Simulation summary

MgCdO2 in R3m, +3.6% biaxial strain in the (0001) plane | mBJ | computed minimum direct energy gap 2.458 eV
ScTiCuGa in P4mm | hybrid DFT (HSE06) | E_f -0.34 eV per atom
O4ScTa in C2/c, No. 15, (001)-plane biaxial strain: -3.6% | hybrid DFT (HSE06) | cell length a 6.513 Å | b 10.25 Å | length of lattice vector c 4.959 Å | crystallographic density D_x 7.569 g/cm³ | mean NN distance 1.933 Å | minimum distance from Sc to its nearest neighbors 2.101 Å
moganite (SiO2) in C2/c | BKS (force field) (remark: doubtful) | cell volume per atom 12.1 Å³/atom [lab value: volume = 12.67 Å³/atom (298 K, diffraction)]
Al2S4Sr in I422, No. 97, (110)-plane biaxial strain: -1.6% | PBEsol+D3(BJ) | cell volume per atom 21.4 Å³/atom
HgMg2Te6Zn3 in P3m1, No. 156, at the lattice parameters of Cd2HgZn3Te6 | DFT (r2SCAN) | softest optical mode frequency at q = 0 (negative if unstable) 19.67 1/cm
AgCuHgSe4Sn in I-4, No. 82 | DFT (LDA) | computed band gap E_g 0.00 eV
K3In2Br5 in I4/mmm | hybrid DFT (HSE06) | computed band gap E_g 2.41 eV
AgSn3 in R-3m | r2SCAN+D3(BJ)-ATM | cell volume per atom 25.4 Å³/atom
Al3AsNP in P3m1, No. 156, (11-20)-plane biaxial strain: +0.5% | HSE12 | computed band gap E_g 0.42 eV
HfS6TiZr in Cm, No. 8 | rVV10 | computed band gap E_g 0.41 eV
BiF8MgSb in Cm, No. 8 | r2SCAN+D3(BJ) | softest optical mode frequency at q = 0 (negative if unstable) 92.30 1/cm
Ba2Cl6Mg in P-62m, No. 189 | TASK | electron effective mass 0.59 m₀
C2HfSi in Pmn2_1, No. 31 | hybrid DFT (HSE06) | computed band gap E_g 0.00 eV
LaMg2Pd2Si4Y in C222, No. 21 | hybrid DFT (HSE06) | computed band gap E_g 0.00 eV
A15 Nb3Pt in Pm-3n, No. 223 | DFT (LDA) | DOS within ~0.4 eV of E_F 1.067 states/eV per atom